In experiments on K2NaRhF6 (Fm-3m), a = 8.362 Å (powder, diffraction) and the density is 3.57 g/cm³ (elpasolite, powder). r2SCAN gives K2NaRhF6 [Fm-3m] a length of lattice vector a of 8.323 angstrom, a crystal density of 3.665 g/cm3 and a ⟨d_NN⟩ of 2.193 angstrom.
As measured, La2O3 (hexagonal, P-3m1) at ambient pressure has a = 3.937, c = 6.13 Å and a density of 6.51 g/cm³ (X-ray). PBEsol gives hexagonal La2O3 [P-3m1] (at 2 GPa) a length of lattice vector a of 3.899 angstrom, a cell parameter along the c axis of 5.981 angstrom, a crystal density of 6.873 g/cm3, a ⟨d_NN⟩ of 2.411 angstrom, a shortest center-to-vertex distance in the La coordination polyhedron of 2.343 angstrom and a d_max from La to its first coordination shell of 2.683 angstrom.
PBEsol predicts that InAlO3 [R3m] (-2.4% biaxial strain in the (0001) plane) has a length of lattice vector a of 3.165 angstrom, a cell parameter along the c axis of 18.28 angstrom, a crystal density of 5.964 g/cm3, a ⟨d_NN⟩ of 1.924 angstrom, a shortest center-to-vertex distance in the In coordination polyhedron of 2.145 angstrom and a d_max from In to its first coordination shell of 2.158 angstrom.
As measured, unstrained Re (hcp, P63/mmc) has a = 2.761, c = 4.458 Å (X-ray diffraction). As measured, unstrained Re (hex, P63/mmc) has a density of 21 g/cm³. PBEsol gives hcp rhenium [P63/mmc] (+1.2% biaxial strain in the (0001) plane) a length of lattice vector a of 2.784 angstrom, a cell parameter along the c axis of 4.404 angstrom, a crystal density of 20.92 g/cm3, a ⟨d_NN⟩ of 2.726 angstrom, a shortest center-to-vertex distance in the Re coordination polyhedron of 2.726 angstrom and a d_max from Re to its first coordination shell of 2.784 angstrom.
When PbSe (cubic, Fm-3m) at ambient pressure is measured, a = 6.125 Å and the density is 8.15 g/cm³. r2SCAN predicts that rock salt lead selenide [Fm-3m] (at 4 GPa) has a length of lattice vector a of 6.042 angstrom, a crystal density of 8.616 g/cm3, a ⟨d_NN⟩ of 3.021 angstrom, a shortest center-to-vertex distance in the Pb coordination polyhedron of 3.021 angstrom, a d_max from Pb to its first coordination shell of 3.021 angstrom and a volume change of -6.477 %.
Experiment gives SiO2 (P42/mnm) a = 4.181, c = 2.667 Å (300 K, diffraction) and a density of 4.285 g/cm³ (stishovite, 296 K, X-ray diffraction). PBEsol predicts that stishovite (silica) has a length of lattice vector a of 4.194 angstrom, a cell parameter along the c axis of 2.683 angstrom, a crystal density of 4.228 g/cm3, a ⟨d_NN⟩ of 1.768 angstrom, a shortest center-to-vertex distance in the Si coordination polyhedron of 1.768 angstrom and a d_max from Si to its first coordination shell of 1.814 angstrom.
In experiments on Li3P (P63/mmc), a = 4.273 Å (Na3As type) and the density is 1.43 g/cm³ (Na3As type, 298 K). PBEsol gives hexagonal lithium phosphide a length of lattice vector a of 4.202 angstrom, a cell parameter along the c axis of 7.509 angstrom, a crystal density of 1.498 g/cm3, a ⟨d_NN⟩ of 2.458 angstrom, a shortest center-to-vertex distance in the P coordination polyhedron of 2.426 angstrom and a d_max from P to its first coordination shell of 2.727 angstrom.
Measurements on KO3Br (R3m) find a = 6.01, c = 8.162 Å (295 K, powder X-ray diffraction) and a density of 3.27 g/cm³. PBEsol predicts that KO3Br [R3m] has a length of lattice vector a of 5.927 angstrom, a cell parameter along the c axis of 8.209 angstrom, a crystal density of 3.331 g/cm3 and a ⟨d_NN⟩ of 1.915 angstrom.
Experiment gives Ni3Pb2S2 (R-3m) a = 5.591, c = 13.579 Å (shandite) and a density of 8.867 g/cm³ (shandite (β), 298 K, X-ray density). PBEsol predicts that shandite Ni3Pb2S2 has a length of lattice vector a of 5.554 angstrom, a cell parameter along the c axis of 13.52 angstrom, a crystal density of 9.029 g/cm3 and a ⟨d_NN⟩ of 2.336 angstrom.
PBEsol predicts that ScInGaN3 [P3m1] has a length of lattice vector a of 3.163 angstrom, a cell parameter along the c axis of 7.628 angstrom, a crystal density of 6.820 g/cm3 and a ⟨d_NN⟩ of 2.204 angstrom.
PBEsol gives YAlN2 [P3m1] (-2% biaxial strain in the (0001) plane) a length of lattice vector a of 3.390 angstrom, a cell parameter along the c axis of 5.551 angstrom, a crystal density of 4.324 g/cm3, a ⟨d_NN⟩ of 1.970 angstrom, a shortest center-to-vertex distance in the Y coordination polyhedron of 2.132 angstrom and a d_max from Y to its first coordination shell of 2.325 angstrom.
PBEsol gives ordered InP0.5As0.5 [P-4m2] a length of lattice vector a of 4.228 angstrom, a cell parameter along the c axis of 5.977 angstrom, a crystal density of 5.214 g/cm3 and a ⟨d_NN⟩ of 2.575 angstrom.
When OsSe2 (Pa-3) is measured, a = 5.945 Å (pyrite type). PBEsol gives OsSe2 (osmium diselenide) [Pa-3] a length of lattice vector a of 5.943 angstrom, a crystal density of 11.02 g/cm3 and a ⟨d_NN⟩ of 2.469 angstrom.
Experimentally, MgF2 (P42/mnm) has a = 4.623, c = 3.052 Å (tetragonal, 298 K) and a density of 3.13 g/cm³ (tetragonal). PBEsol predicts that sellaite (magnesium fluoride) has a length of lattice vector a of 4.641 angstrom, a cell parameter along the c axis of 3.064 angstrom, a crystal density of 3.135 g/cm3, a ⟨d_NN⟩ of 1.991 angstrom, a shortest center-to-vertex distance in the F coordination polyhedron of 1.991 angstrom and a d_max from F to its first coordination shell of 2.003 angstrom.
When Li3In2 (R-3m) is measured, a = 4.74, c = 14.7 Å (single crystal, single-crystal X-ray diffraction). PBEsol predicts that Li3In2 [R-3m] has a length of lattice vector a of 4.698 angstrom, a cell parameter along the c axis of 14.47 angstrom, a crystal density of 4.512 g/cm3, a ⟨d_NN⟩ of 2.819 angstrom, a shortest center-to-vertex distance in the Li coordination polyhedron of 2.771 angstrom and a d_max from Li to its first coordination shell of 3.269 angstrom.
Experimentally, LaP (Fm-3m) has a = 6.035 Å (B1) and a density of 5.22 g/cm³. PBEsol predicts that B1 lanthanum phosphide has a length of lattice vector a of 5.977 angstrom, a crystal density of 5.285 g/cm3, a ⟨d_NN⟩ of 2.988 angstrom, a shortest center-to-vertex distance in the P coordination polyhedron of 2.988 angstrom and a d_max from P to its first coordination shell of 2.988 angstrom.